Compound	Space group	Case	Functional	Remark	Result	experiment
ZrMo2N4	#59	-	r2SCAN	-	net moment 0.00 μB per atom	-
TlFeO2	#4	-	HSE06	-	calculated least direct gap 3.18 eV	-
Cs3PdO2	#136	gap: HSE06, wavelength: 589, thickness: 500	r2SCAN with independent particles and HSE06's gap	-	spread of the onset of absorption between polarisations 0.07 eV; absorption coefficient at 589 nm 0.00 per μm; limiting solar efficiency of a film 500 nm thick 4.5 %; electronic permittivity by independent particles 3.88	-
Sn3VO5	#12	-	r2SCAN+U+rVV10	-	density 6.01 g/cm³; energy above competing phases 74 meV/atom	-
YCuTe2	#166	-	r2SCAN+rVV10	-	energy of formation -0.88 eV per atom	-
Co2AlSi2	#164	(01-11)-oriented surface, ISPIN = 1	r2SCAN	-	work function 4.68 eV	-
Y4InN5	#156	-	r2SCAN	-	density 6.06 g/cm³; energy above competing phases 32 meV/atom; cohesive energy 5.84 eV/atom; states at Fermi level 0.08 per eV per atom	-
NbNiB	#62	-	r2SCAN	-	bulk modulus 271 GPa	-
PaNiSn	#216	-	r2SCAN	-	density 10.35 g/cm³; energy above competing phases 21 meV/atom; cohesive energy 5.23 eV/atom; states at Fermi level 0.64 per eV per atom	-
Fe4Co3Al	#127	-	r2SCAN	-	shear modulus 105 GPa; Young's modulus 265 GPa	-
CuAl	#198	-	r2SCAN	-	volume 13.3 Å³ per atom	CuAl (C2/m): volume = 14.03 Å³/atom (diffraction)
Ti4Fe8Sn3Sb	Pm-3m	-	r2SCAN	-	largest atomic moment 2.07 μB; magnetisation 0.00 T; size of the spin polarisation at Fermi level 0.00 %	-
Rh3Te8	R-3	-	the RPA on the rivals' mixture (on r2SCAN's orbitals)	-	energy above the rivals' mixture by the RPA -31 meV per atom	-
Ti2AsF	#166	-	r2SCAN+U	-	largest atomic moment 1.03 μB; magnetisation 0.00 T; lead of parallel spins over the best other order -280.8 meV per magnetic atom	-
ScMnAl8	#38	-	r2SCAN	-	volume 16.1 Å³ per atom	-
Hf4Mn2In5	#10	-	r2SCAN	-	density 10.24 g/cm³; energy above competing phases 30 meV/atom; cohesive energy 4.20 eV/atom; states at Fermi level 0.48 per eV per atom	-
V4CrRh	#65	-	r2SCAN	-	energy of formation -0.21 eV per atom	-
K4CaTi4Te9	#156	-	r2SCAN	-	volume 31.0 Å³ per atom	-
CaMnFeNbN4	#113	-	r2SCAN	-	spin polarisation of a current along its best direction 0.00 %; largest altermagnetic splitting 0.14 eV; mean altermagnetic splitting 0.026 eV; lead of the best altermagnetic order over the best other 45.5 meV per magnetic atom	-
Ba4CuO4	#166	-	r2SCAN	the magnetic order is undecided	largest atomic moment 0.04 μB; magnetisation 0.05 T; size of the spin polarisation at Fermi level 74 %	-
Nb4Ge3	#164	-	r2SCAN	-	energy of formation -0.39 eV per atom	-
Sr2CoPdO4	I4/mmm	-	HSE06	-	volume 13.7 Å³ per atom	-
Pd2TiO4	#10	-	HSEsol	-	net moment 0.00 μB per atom	-
ScMoO2	P-1	no spin	r2SCAN	-	density 5.71 g/cm³; cohesive energy 6.41 eV/atom; states at Fermi level 0.111 per eV per atom	-